DFT results

Nb2Pd3Se8 (Pbam)
functional: r2SCAN+rVV10
cell volume per atom: 22 Å^3/atom

BiNiIO₆ (P312)
functional: r2SCAN+U
cell volume per atom: 13 Å^3/atom

Sn4As3 (R-3m)
functional: r2SCAN+rVV10
cell volume per atom: 25 Å^3/atom
experiment: volume 24.76 Å³/atom (diffraction)

Mg₅Ag₂ (Ibam)
functional: DFT (r2SCAN)
cell volume per atom: 20 Å^3/atom

Gd2Cu2Sn (P4/mbm)
functional: DFT (r2SCAN)
cell volume per atom: 21 Å^3/atom

KReO4 (I41/a)
functional: hybrid DFT (HSE06)
cell volume per atom: 18 Å^3/atom
experiment: volume 16.92 Å³/atom (diffraction)

HfZr₄N₅ (I4/m)
functional: DFT (r2SCAN)
cell volume per atom: 12 Å^3/atom

PbIn2O5 (Cmcm)
functional: DFT (r2SCAN)
cell volume per atom: 15 Å^3/atom

LuTiO₃F (C2/m), spin-restricted
functional: DFT (r2SCAN)
cell volume per atom: 13 Å^3/atom

Y₅Ag₂Bi (I4/mcm)
functional: DFT (r2SCAN)
cell volume per atom: 27 Å^3/atom

Ti₅NbMn₄ (P4/mmm)
functional: DFT (r2SCAN)
cell volume per atom: 14 Å^3/atom

SmScSe₃ (Cmcm)
functional: hybrid DFT (HSE06)
cell volume per atom: 24 Å^3/atom

HfPtGe (Pnma)
functional: DFT (PBEsol)
cell volume per atom: 17 Å^3/atom

VTcAl (P3̄m1)
functional: DFT (r2SCAN)
cell volume per atom: 14 Å^3/atom

LiOH·H₂O (C2/m)
functional: DFT (r2SCAN)
cell volume per atom: 7 Å^3/atom
experiment: volume 7.59 Å³/atom (diffraction)

ScFe₄Ga₄Al₄ (I4/mmm)
functional: DFT (r2SCAN)
cell volume per atom: 14 Å^3/atom